We ran TPSS on AlPtGe [F-43m, No. 216] and found that its V/N is 17.6 A^3/atom. We ran r2SCAN+SOC on ordered HgS$_{0.25}$Se$_{0.5}$Te$_{0.25}$ [R3m, No. 160] and found that its V/N is 29.7 A^3/atom. We ran r2SCAN on ordered In$_{0.25}$Al$_{0.75}$N [P3m1, No. 156] and found that its V/N is 11.6 A^3/atom. When Cr3Si-type RhNb$_{3}$ is calculated with r2SCAN, the V/N is 17.1 A^3/atom. When RhNb3 (Pm-3n) is measured, the volume is 16.73 Å³/atom (diffraction). We ran r2SCAN on ordered CaAs$_{0.25}$P$_{2.75}$ [P1, No. 1] and found that its V/N is 22.4 A^3/atom. When ZnSnSeTe [Pm, No. 6] is calculated with HSE06, the V/N is 31.0 A^3/atom. When Ag$_{2}$SiS$_{3}$ [Cmc2$_{1}$, No. 36] is calculated with LDA, the V/N is 19.9 A^3/atom. When Ga2TeS [R3m] (at 4 GPa) is calculated with r2SCAN+D3(BJ), the V/N is 23.5 A^3/atom. We ran HSE06 on Ru$_{2}$TaMg [P4/mmm, No. 123] and found that its V/N is 15.2 A^3/atom. When CsFeF6 [R-3m] is calculated with r2SCAN+rVV10, the V/N is 16.4 A^3/atom. When CdPd$_{5}$ [P4/mmm, No. 123] is calculated with r2SCAN, the V/N is 15.6 A^3/atom. When InKF$_{2}$Cl$_{2}$ [P4/mmm, No. 123] is calculated with r2SCAN, the V/N is 23.7 A^3/atom.